Calculations on Cr in No. 229 with DFT-PBE yield a density of states within about 0.4 eV of the Fermi level of 0.764 states/eV per atom. Calculations on Sc3PtAu2 in P-3m1 with DFT-r2SCAN yield a density of states within about 0.4 eV of the Fermi level of 0.624 states/eV per atom. Calculations on ordered Al0.25In0.75 in No. 221 with DFT-PBEsol yield a density of states within about 0.4 eV of the Fermi level of 0.467 states/eV per atom, a shear modulus (Hill average) of 5.92 GPa, a Young's modulus (Hill average) of 17.08 GPa, a highest zone-centre vibration of the computed cell of 147.2 cm⁻¹, a Poisson's ratio (Hill average) of 0.442 and a longitudinal speed of sound in a polycrystal of 2.942 km/s. Calculations on ScNi2Si2 in Fmmm with DFT-PBEsol yield a density of states within about 0.4 eV of the Fermi level of 0.650 states/eV per atom, a shear modulus (Hill average) of 62.81 GPa, a Young's modulus (Hill average) of 166.1 GPa, a Poisson's ratio (Hill average) of 0.322, a longitudinal speed of sound in a polycrystal of 6.684 km/s and a transverse speed of sound in a polycrystal of 3.425 km/s. With DFT-PBEsol, we obtain for ZrV3 in No. 225 a density of states within about 0.4 eV of the Fermi level of 1.716 states/eV per atom, a shear modulus (Hill average) of 25.72 GPa, a Young's modulus (Hill average) of 73.14 GPa, a highest zone-centre vibration of the computed cell of 236.3 cm⁻¹, an energy of mixing from V and Zr in the Im-3m structure of 178.3 meV/atom and a Poisson's ratio (Hill average) of 0.422. With vdW-DF-cx, we obtain for ScPb3Se4 in No. 221 (remark: doubtful) a density of states within about 0.4 eV of the Fermi level of 0.528 states/eV per atom. With DFT-PBE, we obtain for Ta3V in No. 225 a density of states within about 0.4 eV of the Fermi level of 1.410 states/eV per atom. With DFT-PBEsol, we obtain for IrRhAl2 in No. 123 (2/2 SL) (remark: doubtful) a density of states within about 0.4 eV of the Fermi level of 0.263 states/eV per atom. With DFT-PBEsol, we obtain for TaMo in No. 129 (2/2 SL) a density of states within about 0.4 eV of the Fermi level of 0.623 states/eV per atom, a Drude plasma energy (mean over directions) of 7.630 eV, a Drude plasma energy (in the basal plane) of 7.776 eV, a Drude plasma energy (along c) of 7.330 eV, a resistivity times mean free path, ρλ (mean over directions) of 7.118 10⁻¹⁶ Ω m² and a resistivity times mean free path, ρλ (in the basal plane) of 6.816 10⁻¹⁶ Ω m². Calculations on ZrNbC2 in No. 129 (2/2 SL) with DFT-PBEsol yield a density of states within about 0.4 eV of the Fermi level of 0.318 states/eV per atom, a shear modulus (Hill average) of 196.9 GPa, a Young's modulus (Hill average) of 476.9 GPa, a Poisson's ratio (Hill average) of 0.211, a longitudinal speed of sound in a polycrystal of 8.573 km/s and a transverse speed of sound in a polycrystal of 5.191 km/s. As measured, Zr0.5Nb0.5C (alloy, Fm-3m) has a Young's modulus of 451 GPa (before irradiation). Calculations on Ta in No. 229 with DFT-PBEsol yield a density of states within about 0.4 eV of the Fermi level of 1.333 states/eV per atom, a shear modulus (Hill average) of 72.72 GPa, a Young's modulus (Hill average) of 195.6 GPa, an elastic constant C11 of 293.9 GPa, an elastic constant C12 of 168.9 GPa and an elastic constant C44 of 80.45 GPa. In the lab, it shows a shear modulus of 70 GPa, a Young's modulus of 185 GPa (bcc, 293 K), a C11 of 266 GPa (bcc), a C12 of 154.5 GPa (bcc, 298 K) and a C44 of 82.55 GPa (cubic, single crystal, 298 K). With DFT-PBEsol, we obtain for MgBe7 in No. 187 (remark: doubtful) a density of states within about 0.4 eV of the Fermi level of 0.098 states/eV per atom. With rSCAN, we obtain for rocksalt ZrC in No. 225 a density of states within about 0.4 eV of the Fermi level of 0.140 states/eV per atom. Calculations on B2 RuAl in Pm-3m with DFT-PBEsol yield a density of states within about 0.4 eV of the Fermi level of 0.733 states/eV per atom, a shear modulus (Hill average) of 116.2 GPa, a Young's modulus (Hill average) of 296.6 GPa, an elastic constant C11 of 342.6 GPa, an elastic constant C12 of 159.9 GPa and an elastic constant C44 of 136.6 GPa. Experimentally, it has a shear modulus of 106 GPa (polycrystal, experimental column of Table 8) and a Young's modulus of 271 GPa (polycrystal, experimental column of Table 8). With DFT (LDA), we obtain for hcp Hf in P63/mmc a density of states within about 0.4 eV of the Fermi level of 0.896 states/eV per atom. Calculations on Mg4AgAu3 in No. 229 with DFT-PBEsol yield a density of states within about 0.4 eV of the Fermi level of 0.286 states/eV per atom, a highest zone-centre vibration of the computed cell of 264.0 cm⁻¹ and an energy of mixing from MgAg and MgAu in the Pm-3m structure of -5.329 meV/atom. Calculations on CsCl-type ScAu with AM05 yield a density of states within about 0.4 eV of the Fermi level of 0.842 states/eV per atom. Calculations on CrMo in No. 221 with DFT-PBE yield a density of states within about 0.4 eV of the Fermi level of 0.721 states/eV per atom and an energy of mixing from Cr and Mo in the Im-3m structure of 52.29 meV/atom. Calculations on SrHg in No. 221 with DFT (LDA) yield a density of states within about 0.4 eV of the Fermi level of 0.626 states/eV per atom. With DFT-PBEsol, we obtain for AlB2-type VB2 a density of states within about 0.4 eV of the Fermi level of 0.387 states/eV per atom, a shear modulus (Hill average) of 257.2 GPa, a Young's modulus (Hill average) of 599.9 GPa, an elastic constant C11 of 713.1 GPa, an elastic constant C12 of 125.7 GPa and an elastic constant C13 of 132.4 GPa. Experiment gives it a Young's modulus of 510 GPa. Calculations on Ba2SrHg3 in No. 164 with DFT (LDA) yield a density of states within about 0.4 eV of the Fermi level of 0.676 states/eV per atom and an energy of mixing from SrHg and BaHg in the Pm-3m structure of 3.410 meV/atom. Calculations on TaV in No. 221 with DFT-PBEsol yield a density of states within about 0.4 eV of the Fermi level of 1.521 states/eV per atom, a shear modulus (Hill average) of 50.98 GPa, a Young's modulus (Hill average) of 141.0 GPa, a highest zone-centre vibration of the computed cell of 232.0 cm⁻¹, an energy of mixing from V and Ta in the Im-3m structure of 25.18 meV/atom and a Poisson's ratio (Hill average) of 0.383. With DFT (LDA), we obtain for Al2AsN in No. 115 a density of states within about 0.4 eV of the Fermi level of 0.197 states/eV per atom and an energy of mixing from AlAs and AlN in the F-43m structure of 363.4 meV/atom. With DFT (LDA), we obtain for MgAg in No. 166 a density of states within about 0.4 eV of the Fermi level of 0.280 states/eV per atom. With DFT (LDA), we obtain for MoSTe in No. 216 a density of states within about 0.4 eV of the Fermi level of 0.638 states/eV per atom. Calculations on LaPb3 in No. 221 with SCAN (remark: doubtful) yield a density of states within about 0.4 eV of the Fermi level of 0.533 states/eV per atom. Calculations on CaTl in No. 166 with DFT-r2SCAN yield a density of states within about 0.4 eV of the Fermi level of 0.441 states/eV per atom. With DFT-PBEsol, we obtain for VCr in Pm-3m a density of states within about 0.4 eV of the Fermi level of 0.888 states/eV per atom and a highest zone-centre vibration of the computed cell of 323.9 cm⁻¹. With r2SCAN+rVV10, we obtain for SrLaBi in Imm2 a density of states within about 0.4 eV of the Fermi level of 0.996 states/eV per atom. With DFT (LDA), we obtain for Na5Mg in No. 189 a density of states within about 0.4 eV of the Fermi level of 0.452 states/eV per atom and an energy of mixing from Na and Mg in the P63/mmc structure of 52.86 meV/atom. With DFT-r2SCAN, we obtain for BaSrPd4As4 in Cmmm a density of states within about 0.4 eV of the Fermi level of 0.424 states/eV per atom. Calculations on rocksalt HfN with DFT (LDA) yield a density of states within about 0.4 eV of the Fermi level of 0.291 states/eV per atom.